| formula | space group | system | theory | remark | result | experiment |
|---|---|---|---|---|---|---|
| CaPbF4 | R-3m | Sb substituting for Pb, under -1% of biaxial strain in the (0001) plane ({111} on the underlying cubic axes), 1 in 4 | PBE0@PBE | - | computed widest gap near the Fermi level 3.775 eV; computed gap between filled and empty levels 1.758 eV; net spin moment of the cell 0.988 μB; largest spin moment on one atom 0.334 μB | - |
| InGaAl2PAs3 | Amm2 | Hg substituting for Al, 1 in 8 | PBEsol | - | computed widest gap near the Fermi level 0.375 eV; computed gap between filled and empty levels 0.000 eV | - |
| FeSi-type RuSi | - | - | PBE0 | - | computed widest gap near the Fermi level 1.614 eV; computed gap between filled and empty levels 1.614 eV | band gap 0.31 eV (activated resistivity) |
| H₄NF | P6₃mc | point defect C_N, 1 out of 6 | PBE0@PBE | - | computed widest gap near the Fermi level 4.508 eV; computed gap between filled and empty levels 4.508 eV; net spin moment of the cell 1 μB; largest spin moment on one atom 0.262 μB | - |
| HfSn3S8 | R-3m | neutral Sn vacancy, 24-atom cell | r2SCAN | - | computed widest gap near the Fermi level 1.224 eV; computed gap between filled and empty levels 1.224 eV | - |
| HfSnO₄ | Cmmm | point defect N_O (next to 2 Hf and 1 Sn), biaxial ε_∥ = -0.8% on (010) ≡ {110}_tet, 6.25% N | mBJ | doubtful | computed widest gap near the Fermi level 3.773 eV | - |
| Li3Cl2Br | C2/m | Se substituting for Br, 1 in 5 | HSE06@PBE | - | computed widest gap near the Fermi level 4.109 eV; computed gap between filled and empty levels 1.763 eV; net spin moment of the cell 1 μB; largest spin moment on one atom 0.314 μB | - |
| Bi₃Sb₃Se₄Te₅ | P1 | point defect I_Se (site 3 of 4), 1 out of 8 | r2SCAN+D3(BJ) | - | computed widest gap near the Fermi level 0.222 eV; computed gap between filled and empty levels 0.000 eV | - |
| Cd₂ZnSeTe₂ | P3m1 | point defect S_Se, 1 out of 4 | r2SCAN | - | computed widest gap near the Fermi level 0.848 eV; computed gap between filled and empty levels 0.848 eV | - |
| InGa₂P₃ | P3m1 | point defect Pb_Ga (site 1 of 2), 1 out of 8 | PBE | - | computed widest gap near the Fermi level 0.345 eV; computed gap between filled and empty levels 0.000 eV | - |
| ordered Mg₀.₂₅Zn₀.₇₅O | Amm2 | point defect Mg_Zn⁰ (site 1 of 2), calculated in a cell of 32 atoms | LDA | - | computed widest gap near the Fermi level 1.196 eV; computed gap between filled and empty levels 1.196 eV | Mg0.25Zn0.75O (alloy, wurtzite, P63mc): band gap 3.8 eV (film, 300 K, optical absorption) |
| ScAl₅N₆ | Cm | - | RPBE | - | computed widest gap near the Fermi level 4.014 eV; computed gap between filled and empty levels 4.014 eV | - |
| ordered In₀.₄Al₀.₆As₀.₈Sb₀.₂ | Cm | - | r2SCAN0 | - | computed widest gap near the Fermi level 0.956 eV; computed gap between filled and empty levels 0.956 eV | - |
| TiSiC₂ | P6₃mc | point defect Si_C⁰ (next to 3 Si and 1 Ti), calculated in a cell of 32 atoms | PBE0 | - | computed widest gap near the Fermi level 1.699 eV; computed gap between filled and empty levels 1.699 eV | - |
| alpha-KHF₂ | - | - | r2SCANh | - | computed widest gap near the Fermi level 9.073 eV; computed gap between filled and empty levels 9.073 eV | - |
| ordered Ge₀.₂₅Si₀.₇₅ | P3m1 | point defect As_Ge, 25% As doping | r2SCAN | - | computed widest gap near the Fermi level 0.323 eV; computed gap between filled and empty levels 0.000 eV | - |
| spinel CdCr₂S₄ | - | point defect Co_Cr, 25% Co doping | LAK | - | computed widest gap near the Fermi level 1.233 eV; computed gap between filled and empty levels 1.233 eV | undoped CdCr2S4 (spinel, Fd-3m): optical gap 1.6 eV (300 K, approximate) |
| InGaAlN3 | Cm | Pb substituting for In (site 2 of 2), 1 in 4 | AM05 | - | computed widest gap near the Fermi level 0.525 eV; computed gap between filled and empty levels 0.000 eV | - |
| MgCd₂Zn₃O₆ | Cm | point defect Oᵢ⁰, calculated in a cell of 36 atoms | PBE+D3 | - | computed widest gap near the Fermi level 0.794 eV; computed gap between filled and empty levels 0.794 eV | - |
| ordered H₂Cd₀.₅Zn₀.₅O₂ | P2/m | point defect V_O⁰ (1-fold site), calculated in a cell of 30 atoms | LDA | - | computed widest gap near the Fermi level 2.517 eV; computed gap between filled and empty levels 2.517 eV | - |
| K2PdCl4 | P4/mmm | neutral K vacancy, 28-atom cell | r2SCAN | - | computed widest gap near the Fermi level 1.749 eV; computed gap between filled and empty levels 0.000 eV | undoped K2PdCl4 (P4/mmm): optical gap 1.83 eV (single crystal, 8 K, optical absorption) |
| NaLi₂PS₄ | I4̄ | point defect Se_S, 1 out of 16 | PBE | - | computed widest gap near the Fermi level 2.251 eV; computed gap between filled and empty levels 2.251 eV | - |
| ZnTe | - | point defect Hᵢ⁰, calculated in a cell of 32 atoms | HSE06 | - | computed widest gap near the Fermi level 2.093 eV; computed gap between filled and empty levels 0.082 eV; net spin moment of the cell 1 μB; largest spin moment on one atom 0.117 μB | undoped ZnTe (F-43m): band gap 2.28 eV (298 K) |
| In₃Ga₂AlN₆ | P3m1 | point defect Ga_In⁰ (site 1 of 3), calculated in a cell of 36 atoms | HSE06@PBE | - | computed widest gap near the Fermi level 1.338 eV; computed gap between filled and empty levels 1.338 eV | - |